DFT results

According to DFT (PBEsol), TaSbV₂O₁₀ in P4 has a length of lattice vector a of 6.735 Å and a cell length c of 3.914 Å. According to DFT (LDA), Li substituting for Mg in Mg2ZnO3 in P-3m1 (under +1.2% of biaxial strain in the (0001) plane ({111} on the underlying cubic axes), 1 in 8) has a length of lattice vector a of 2.998 Å, a cell length c of 7.147 Å, a mean distance between the dopant and its 6 nearest neighbours of 2.149 Å and a relative change in volume per atom of -0.373 %. At the DFT (PBE) level, In on the Ti site (In_Ti) in rock-salt titanium nitride (substituted fraction x = 1/16) shows a length of lattice vector a of 4.282 Å, a mean distance between the dopant and its 6 nearest neighbours of 2.212 Å and a relative change in volume per atom of 2.484 %. At the DFT (PBEsol) level, Cr on the Mo site (Cr_Mo) in WMoSi₄ in Fddd (substituted fraction x = 1/4) shows a length of lattice vector a of 6.367 Å, a length of lattice vector b of 6.372 Å, a cell length c of 15.57 Å, a mean distance between the dopant and its 10 nearest neighbours of 2.561 Å and a relative change in volume per atom of -1.325 %. According to DFT (r2SCAN), Sc4Y2O9 in R3 has a length of lattice vector a of 5.987 Å and a cell length c of 17.31 Å. At the DFT (r2SCAN) level, Nb₂CN in Imm2 shows a length of lattice vector a of 3.003 Å, a length of lattice vector b of 5.721 Å and a cell length c of 5.203 Å. At the DFT (PBEsol) level, Pt on the Ni site (Pt_Ni) (next to 2 Co, 9 Fe and 3 Ni) in CoNi₂Fe₃ in P3m1 (x_Pt = 16.7%) shows a length of lattice vector a of 3.975 Å, a cell length c of 4.900 Å, a mean distance between the dopant and its 14 nearest neighbours of 2.635 Å and a relative change in volume per atom of 2.894 %. According to DFT (r2SCAN), Ga₂AlPSb₂ in P3m1 has a length of lattice vector a of 4.193 Å and a cell length c of 10.31 Å. According to DFT (PBE), Al on the Cd site (Al_Cd) in CaAl2Si2-type BaCd₂As₂ (x_Al = 8.33%) has a length of lattice vector a of 4.602 Å, a cell length c of 7.692 Å, a mean distance between the dopant and its 4 nearest neighbours of 2.593 Å and a relative change in volume per atom of -0.291 %. At the DFT (r2SCAN) level, NaPSe₂ in C2/m shows a length of lattice vector a of 8.526 Å, a length of lattice vector b of 8.364 Å and a cell length c of 5.998 Å. According to DFT (PBE), Fe₃Co in Cmmm has a length of lattice vector a of 2.839 Å, a length of lattice vector b of 4.031 Å, a cell length c of 8.057 Å, a theoretical density of 8.155 g/cm^3, a mean nearest-neighbour distance of 2.455 Å and a minimum interatomic distance of 2.452 Å. At the DFT (PBE) level, gallium in Cmce shows a length of lattice vector a of 4.551 Å, a length of lattice vector b of 7.790 Å and a cell length c of 4.640 Å. Experimentally, Ga (Cmce) has a = 4.52 Å (A11, 293 K, on the paper's own axes). According to DFT (PBEsol), Mo substituting for Mn in L10 MnGa in P4/mmm (under +1.5% of biaxial strain in the (001) plane, 6.25% Mo) has a length of lattice vector a of 2.727 Å, a cell length c of 3.551 Å, a mean distance between the dopant and its 12 nearest neighbours of 2.698 Å and a relative change in volume per atom of 1.179 %. At the DFT (PBEsol) level, Sb on the Sn site (Sb_Sn) in gamma-stannous fluoride (substituted fraction x = 1/8) shows a length of lattice vector a of 5.026 Å, a cell length c of 8.332 Å, a mean distance between the dopant and its 4 nearest neighbours of 2.147 Å and a relative change in volume per atom of -0.127 %. According to DFT (r2SCAN), Zn on the Li site (Zn_Li) (site 1 of 2) in Li₂ZrTeO₆ in R3 (substituted fraction x = 1/8) has a length of lattice vector a of 5.188 Å, a cell length c of 14.00 Å, a mean distance between the dopant and its 3 nearest neighbours of 1.988 Å and a relative change in volume per atom of 1.794 %. At the DFT (PBEsol) level, Sn on the Al site (Sn_Al) (next to 4 Ag, 1 Cu and 1 Ni) in NiAg₂Cu₂Al₅ in Cm (substituted fraction x = 1/15) shows a length of lattice vector a of 12.21 Å, a length of lattice vector b of 4.084 Å, a cell length c of 7.283 Å, a mean distance between the dopant and its 6 nearest neighbours of 2.703 Å and a relative change in volume per atom of 2.023 %. At the rev-vdW-DF2 level, Cl on the Se site (Cl_Se) in Mo₂S₃Se in P3m1 (substituted fraction x = 1/4) shows a length of lattice vector a of 3.186 Å, a cell length c of 12.45 Å, a mean distance between the dopant and its 3 nearest neighbours of 2.499 Å and a relative change in volume per atom of -1.162 %. According to DFT (r2SCAN), Sn in P63/mmc has a length of lattice vector a of 4.637 Å and a cell length c of 15.20 Å. At the DFT (PBE) level, ZnMn₂S₄ in Fd-3m shows a length of lattice vector a of 9.796 Å, a theoretical density of 4.290 g/cm^3, a mean nearest-neighbour distance of 2.330 Å and an average distance from Zn to its 4 nearest neighbors of 2.327 Å. According to DFT (r2SCAN), Cd substituting for Ag in L12 Au3Ag in Pm-3m (1 in 8) has a length of lattice vector a of 4.126 Å, a mean distance between the dopant and its 12 nearest neighbours of 2.929 Å and a relative change in volume per atom of 0.439 %. According to DFT (r2SCAN), O'3-NaNiO2 in C2/m has a length of lattice vector a of 5.325 Å, a length of lattice vector b of 2.828 Å, a cell length c of 5.537 Å, a theoretical density of 4.843 g/cm^3, a mean nearest-neighbour distance of 2.001 Å and a ∠(a, c) of the conventional cell of 110.8 degrees. Experimentally, it has a = 5.321, b = 2.844, c = 5.582 Å (powder diffraction, on the paper's own axes) and a density of 4.72 g/cm³ (monoclinic low-temperature form). According to DFT (r2SCAN), Ti on the Mo site (Ti_Mo) in WMoN₂ in Pmc2₁ (substituted fraction x = 1/8) has a length of lattice vector a of 2.851 Å, a length of lattice vector b of 5.001 Å, a cell length c of 5.655 Å, a mean distance between the dopant and its 6 nearest neighbours of 2.177 Å and a relative change in volume per atom of -0.367 %. According to DFT (PBE), Sb on the Si site (Sb_Si) in LiSi₂N₃ in Cmc2₁ (substituted fraction x = 1/12) has a length of lattice vector a of 9.394 Å, a length of lattice vector b of 5.369 Å, a cell length c of 4.893 Å, a mean distance between the dopant and its 4 nearest neighbours of 2.082 Å and a relative change in volume per atom of 3.932 %. At the DFT (PBEsol) level, germanium nitride in I-43d shows a length of lattice vector a of 6.812 Å, a theoretical density of 5.755 g/cm^3, a mean nearest-neighbour distance of 1.849 Å and an average distance from Ge to its 4 nearest neighbors of 1.849 Å. In the lab, Ge3N4 (rhombohedral, R-3) shows a density of 5.25 g/cm³ (pycnometry).